DFT results

HSE06 + SOC run on BiCuMo₂O₈ (P1, #1), hole-type charge carriers finished: Seebeck coefficient at 600 K (doping 1e+18 per cm³) = 759 μV/K, Seebeck coefficient at 600 K (doping 1e+19 per cm³) = 560 μV/K, Seebeck coefficient at 600 K (doping 1e+20 per cm³) = 362 μV/K, Seebeck coefficient at 600 K (doping 1e+21 per cm³) = 162 μV/K
DFT-r2SCAN run on CaB4S7 (Pmn21), at 300 K finished: lattice thermal conductivity within one 100 nm grain (a) = 1.3 W/(m K), lattice thermal conductivity within one 100 nm grain (b) = 2.4 W/(m K), lattice thermal conductivity within one 100 nm grain (c) = 3.1 W/(m K)
r2SCAN+U run on FeCrIrO₆ (P-31c, #163) finished: rms displacement at 298 K (Fe, c) = 0.071 Å, rms displacement at 298 K (Fe, perpendicular to c) = 0.071 Å, rms displacement at 298 K (Cr, c) = 0.065 Å, rms displacement at 298 K (Cr, perpendicular to c) = 0.063 Å, rms displacement at 298 K (Ir, c) = 0.055 Å, rms displacement at 298 K (Ir, perpendicular to c) = 0.053 Å
r2SCAN+rVV10 run on AlPSe₄ (P-42c, #112), at 300 K finished: lattice thermal conductivity (a) = 2.5 W/(m K), lattice thermal conductivity (b) = 2.5 W/(m K), lattice thermal conductivity (c) = 0.57 W/(m K)
DFT-r2SCAN run on Ca₂OTe (P4/nmm, #129), at 300 K finished: median free path (heat carriers) = 15 nm, median speed (heat carriers) = 2.4 km/s, median lifetime (heat carriers) = 6.1 ps
DFT-r2SCAN run on SrCa₄P₈ (C2/m, #12) finished: rms displacement at 298 K (P, a) = 0.084 Å, rms displacement at 298 K (P, b) = 0.085 Å, rms displacement at 298 K (P, c) = 0.087 Å
r2SCAN+rVV10 run on wurtzite indium monoantimonide (P6₃mc, #186) (remark: without LO-TO splitting) finished: top optical phonon = 179 cm-1; vs experimental value: InSb (zincblende, F-43m): highest zone-centre phonon = 179.6 cm⁻¹ (300 K, polarized micro-Raman)
r2SCAN + SOC run on BaZrWO6 (P-31c), holes finished: Seebeck coefficient at 300 K (doping 1e+18 per cm³) = 537 μV/K, Seebeck coefficient at 300 K (doping 1e+19 per cm³) = 341 μV/K, Seebeck coefficient at 300 K (doping 1e+20 per cm³) = 168 μV/K, Seebeck coefficient at 300 K (doping 1e+21 per cm³) = 85 μV/K
r2SCAN and r2SCAN+rVV10 run on SrBr₂·6H₂O (P321, #150) finished: electronic permittivity = 2.50, ionic permittivity = 3.86, refractive index = 1.58, birefringence = 0.047, reflectance below the gap = 0.051, electronic polarisability = 18.6 Å³ per formula unit; vs experimental value: refractive index = 1.535 (at 589 nm, least principal value)
HSE06 + SOC run on KSe₃ (C2, #5) finished: undoped conductivity over relaxation time (best conducting, 600 K) = 0.00015 ×10¹⁸ per Ω m s, undoped conductivity over relaxation time (best conducting, 900 K) = 0.011 ×10¹⁸ per Ω m s, undoped conductivity over relaxation time (second, 600 K) = 6.7e-05 ×10¹⁸ per Ω m s, undoped conductivity over relaxation time (second, 900 K) = 0.0046 ×10¹⁸ per Ω m s, undoped conductivity over relaxation time (third, 600 K) = 6e-05 ×10¹⁸ per Ω m s, undoped conductivity over relaxation time (third, 900 K) = 0.0045 ×10¹⁸ per Ω m s
r2SCAN+rVV10 run on YInTeSe (R3m, #160), at 300 K finished: cubic forces at classical thermal displacements percent of harmonic = 23, four phonon percent of heat carrying phonons scattering = 16, tunnelling percent of conductivity = 8
DFT-r2SCAN run on scandium oxide fluoride (ScOF) (P2₁/c, #14), at 600 K finished: median free path (heat carriers) = 3.3 nm, median speed (heat carriers) = 3.2 km/s, median lifetime (heat carriers) = 1.2 ps